Computed values

r2SCAN predicts that HfTi$_2$N$_3$ [P$\bar{3}$m1] (remark: doubtful: it includes the strain energy of another functional's geometry) has a ΔE$_f$ of -1.96 eV/atom. PBEsol predicts that SiTi [Fm$\bar{3}$m] has a total DOS at the Fermi energy of 0.286 states/eV per atom and a mean Fermi velocity ⟨v$_F$⟩ of 3.231 10⁵ m/s. optB88-vdW gives beta-H$_2$CoO$_2$ (-0.8% biaxial strain parallel to (0001)) a magnetic moment of 0.60 μB per atom. SevenNet-l3i5 (machine-learned potential) predicts that Fe [Fm$\bar{3}$m] has a VRH shear modulus G of 68.82 GPa, a Hill-averaged Young's modulus of 174.0 GPa and a structural energy difference ΔE relative to the bcc phase of 26.05 meV/atom. When Fe (Im-3m) is measured, the Young's modulus is 206 GPa (293 K). When Fe (α, Im-3m) is measured, the shear modulus is 82 GPa (293 K). MACE-MPA-0 (machine-learned potential) predicts that Ba$_2$RuNbO$_6$ [Fm$\bar{3}$m] has a min. optical phonon freq. at Γ (imag. as negative) of 114.4 cm-1. GW (G0W0 from PBE) predicts that HfO2 [P42/nmc] has a calculated direct gap E$_g$,dir of 6.363 eV. In experiments on HfO2 (monoclinic, P21/c), the smallest direct gap is 5.61 eV (powder, 300 K, diffuse reflectance). PBE+D3(BJ) predicts that NaCl-type CsI (+3% biaxial strain in (001), no Poisson relaxation) has an E$_{strain}$ of 8.028 meV/atom and an average in-plane normal stress (+ tensile, − compressive) of 0.674 GPa. PBEsol predicts that damiaoite (PtIn$_2$) has a C$_{44}$ of 32.69 GPa, a Poisson's ratio (Hill) of 0.370, a v$_L$ (polycrystal) of 3.707 km s⁻¹, a v$_t$ (polycrystal) of 1.681 km s⁻¹ and a Debye temperature (elastic) of 202.8 K. PBE0@PBE gives a sheet of Pb2SSe (+1.5% biaxial strain in its plane) (remark: doubtful) an electron affinity (EA) of 2.69 eV. PBEsol gives Ag$_3$Zn$_3$Ga$_2$ [P$\bar{6}$m2] a crystallographic density D$_x$ of 8.780 g/cm3, a mean distance to the closest neighbouring atom of 2.782 angstrom, a lattice parameter along the a axis of 5.650 angstrom, a lattice parameter c of 4.510 angstrom and an average distance from the Zn site to its 12 nearest neighbors of 2.803 angstrom. r2SCAN gives orthorhombic perovskite CdSnO$_3$ a direction-averaged hole mass m$_h$ (harmonic mean) of 1.931 m_0. PBEsol gives AgW [Pm$\bar{3}$m] a calculated band gap of 0.00 eV.